compound & space group & system & functional & remark & result & experiment \\
\hline
monoclinic Ag$_3$InGeO$_5$ & C2/m, no. 12 & - & r²SCAN & - & average volume per atom 13.5 Å³/atom & - \\
tetragonal NaNbO$_3$ & I4/m, no. 87 & - & r²SCAN & - & shear elastic modulus 15 GPa; E 40 GPa & - \\
rhombohedral SiI$_2$ & R$\bar{3}$, no. 148 & - & diffusion Monte Carlo on cohesion (with LDA's fixed nodes, against r2SCAN) & - & ΔE$_{coh}$ (DMC − DFT) 0.04 eV per atom & - \\
tetragonal GeS$_2$ & I$\bar{4}$, no. 82 & - & DD-r2SCANH with spin-orbit coupling & - & calculated bandgap energy 4.89 eV & GeS2 (amorphous, glass): optical gap = 3.2 eV (approximate) \\
triclinic Y$_2$RuO$_6$ & P$\bar{1}$, no. 2 & - & r²SCAN & - & density ρ 5.57 g/cm3; decomposition energy ΔE$_d$ (compound minus competing phases) 31 meV/atom; E$_{coh}$ 6.11 eV per atom & - \\
orthorhombic ZrMnSi & Pnma, no. 62 & - & r²SCAN & - & largest atomic magnetic moment 3.23 μB; saturation magnetization 0.00 T; spin polarization ratio at the Fermi energy (absolute value) 0.00 %; energetic preference for ferromagnetism over the lowest-lying alternative ordering -71 meV per magnetic atom & - \\
orthorhombic Tb$_3$V & Pnma, no. 62 & - & r²SCAN & - & density ρ 7.74 g/cm3; decomposition energy ΔE$_d$ (compound minus competing phases) 149 meV/atom; density of states at the Fermi level 0.58 per eV per atom & - \\
trigonal FeAlSb & P3m1, no. 156 & - & r2SCAN+rVV10 & - & density ρ 5.42 g/cm3; decomposition energy ΔE$_d$ (compound minus competing phases) 112 meV/atom; E$_{coh}$ 3.90 eV per atom; density of states at the Fermi level 0.35 per eV per atom & - \\
LiSbBr4 & P2/m & - & r2SCAN+rVV10 & - & average volume per atom 28.9 Å³/atom & - \\
orthorhombic KCaAsO$_4$·8H$_2$O & Amm2, no. 38 & - & HSE06 & - & calculated bandgap energy 6.38 eV & - \\
tetragonal Ru$_2$WO$_6$ & P4$_2$/mnm, no. 136 & - & HSE06 & the magnetic order is undecided & magnetization M 0.00 μB/atom & - \\
orthorhombic SrAuInO$_4$ & Pnna, no. 52 & - & r²SCAN & - & magnetization M 0.00 μB/atom & - \\
orthorhombic Zr$_6$SnSi$_2$ & Pnma, no. 62 & - & r²SCAN & - & average volume per atom 21.0 Å³/atom & - \\
delafossite CuCrO$_2$ & - & - & HSE06 & - & average volume per atom 10.9 Å³/atom & volume = 10.91 Å³/atom (diffraction) \\
orthorhombic Co$_8$NiGe & Cmmm, no. 65 & double counting: fixed, bands: r2scan, kelvin: 600 & r2SCAN+DMFT at 600 K with a fixed double counting, paramagnetic & - & charge gap of the paramagnetic DMFT solution 0.0 eV; largest long-time local moment (z component, paramagnetic DMFT) 0.54 μB; largest single-axis instantaneous local moment from dynamical mean-field theory 1.54 μB & - \\
cubic LaRhH$_3$ & Pm$\bar{3}$m, no. 221 & - & r²SCAN & - & average volume per atom 10.9 Å³/atom & - \\